Calculated properties

r²SCAN+D4 gives Mo₂PoO₈ in P-3m1, no. 164 a theoretical least direct gap of 3.20 eV.
r²SCAN+rVV10 predicts that ZnGa in R-3m, no. 166 has a spin polarisation of the current, negative for the minority spin of 0.0 %, a root-mean-square Fermi velocity of 16.73 10⁵ m/s, a lowest plasma frequency of any direction of 8.41 eV, a resistivity times mean free path of 7.3 10⁻¹⁶ Ω m², a resistivity times mean free path, along the best axis of 6.3 10⁻¹⁶ Ω m² and a resistivity times mean free path, along the worst axis of 11.2 10⁻¹⁶ Ω m².
r2SCAN predicts that NiAlSi in F-43m has a least plasma energy over polarisations of 7.35 eV, a share of sunlight that a flat surface absorbs of 34 %, a plasmonic quality −ε1/ε2 at 532 nm of 0.00, a reflectance at 532 nm of 25 %, a transmittance of daylight through a film 10 nm thick of 67 % and a contrast of the reflectance between polarisations at 532 nm of 0 points.
r²SCAN+rVV10 predicts that rock-salt magnesium sulfide has a theoretical band gap of 3.45 eV.
HSE06, on the structure from r²SCAN gives Hg₂Nb₂O₆Se in I-42d, no. 122 an electronic permittivity in HSE06 of 5.97.
r2SCAN gives PdAu₂Cd in P4/mmm, no. 123 a phonon-limited resistivity at 300 K of 4.3 μΩ cm.
r2SCAN gives Na₃InCl₄ in R3m, no. 160 a net moment of 0.00 μB/atom.
PBEsol gives ZrTi₃Hg₅ in I4mm, no. 107 (remark: the magnetic order is undecided) a largest atomic moment of 0.59 μB, a magnetisation of 0.00 T, a size of the spin polarisation at Fermi level of 0.0 % and a lead of parallel spins over the best other order of -2 meV per magnetic atom.
r2SCAN gives CsHTe·H₂O in P1, no. 1 a volume of 24.0 Å³/atom.
HSE06+D3 predicts that α-tin monoxide in P4/nmm, no. 129 has a volume of 16.4 Å³/atom. As measured, it has a volume of 17.48 Å³/atom (diffraction).
rev-vdW-DF2 predicts that ThTe₂Br₂ in P-1, no. 2 has a net moment of 0.00 μB/atom.
r²SCAN+rVV10, averaged at 300 K predicts that 2H-cadmium iodide has a mean hole mass of 0.91 mₑ.